First-principles data

Formula	Space group	System	Functional	Remark	Result	measured
Ni7Al	Fm-3m	-	r2SCAN meta-GGA	-	electronic density of states near the Fermi level (within about 0.2 eV) 1.025 states/eV per atom; spin polarization near E_F -62.41 %; G_VRH 95.74 GPa; isotropic Young's modulus in the Voigt–Reuss–Hill (VRH) scheme 248.2 GPa; elastic constant C11 275.6 GPa; elastic constant C12 166.6 GPa	-
rhombohedral ordered Cd₀.₆Hg₀.₄S₀.₂Te₀.₈	R3m	-	r2SCAN meta-GGA	-	lowest optical-branch frequency at the BZ center (negative for an imaginary mode) 16.01 cm⁻¹	-
C5H7N11O6	P-1	at 0.5 GPa	r²SCAN+D3(BJ)	-	lattice constant a 6.823 Å; cell length b 7.097 Å; unit-cell parameter c 11.75 Å; mass density 1.911 g cm⁻³; average nearest-neighbour interatomic distance 1.173 Å; minimum distance from O to its nearest neighbors 1.217 Å	C5H7N11O6 (P-1): a = 6.843, b = 7.191, c = 12.012 Å (single crystal, 150 K, single-crystal X-ray diffraction, on the paper's own axes)
rhombohedral ordered Cd₀.₆Zn₀.₄S₀.₂Se₀.₈	R3m	-	r2SCAN meta-GGA	-	formation energy from the elements -0.78 eV/atom	-
trigonal Mo₃HfSe₂Te₆	P3m1	-	HSE06 hybrid DFT	-	electronic density of states near the Fermi level (within about 0.4 eV) 0.128 states/eV per atom	-
A15 Cr₃Ge	-	+1% uniaxial strain along [111], other dimensions held	DFT-LDA	-	electronic density of states near the Fermi level (within about 0.2 eV) 0.761 states/eV per atom	-
monoclinic ordered Y₂HfAs₂.₅P₀.₅	Cm	-	GGA-PBEsol	-	calculated band gap 0.00 eV	-
tetragonal VPb₂O₄	I4/mmm	on the lattice of Ba2VO4	HSE06 hybrid DFT	doubtful	calculated band gap 1.94 eV	-